{"formula": "Sr2Mn2NiAs3", "sg": "P6_3/mmc", "xc": "r²SCAN", "computed band gap [eV]": 0.00}
{"formula": "PSI3", "sg": "P2_1/m", "xc": "optB86b-vdW", "formation energy [eV per atom]": -0.01}
{"formula": "YPtAs", "sg": "P63/mmc", "xc": "GGA-PBE", "density [g/cm³]": 9.64, "energy above competing phases [meV/atom]": 19, "cohesive energy [eV/atom]": 5.44, "states at Fermi level [per eV per atom]": 0.32}
{"formula": "Mn3Sn", "sg": "P6_3/mmc", "xc": "GGA-PBE", "density [g/cm³]": 8.20, "energy above competing phases [meV/atom]": 133, "cohesive energy [eV/atom]": 3.59, "states at Fermi level [per eV per atom]": 0.27}
{"formula": "ScHfCo2", "sg": "Fm-3m", "xc": "r²SCAN", "net magnetic moment [μB per atom]": 0.28}
{"formula": "Mn3FeGe4", "sg": "R3", "xc": "GGA-PBE", "computed band gap [eV]": 0.00}
{"formula": "Cs2Tl4SbF9", "sg": "P1", "xc": "an optimally tuned hybrid (PBE-based)", "tuned share of exact exchange at short range [%]": 55.0, "spread of the Wannier function that it's tuned on [Å²]": 2.37}
{"formula": "LS2 (Li2Si2O5)", "sg": "Ccc2", "experiment": "Young's modulus 122 GPa (polycrystal, 295 K, ultrasonic resonance); Li2Si2O5 (amorphous): shear modulus 30 GPa", "xc": "r²SCAN", "shear modulus [GPa]": 53, "Young's modulus [GPa]": 130}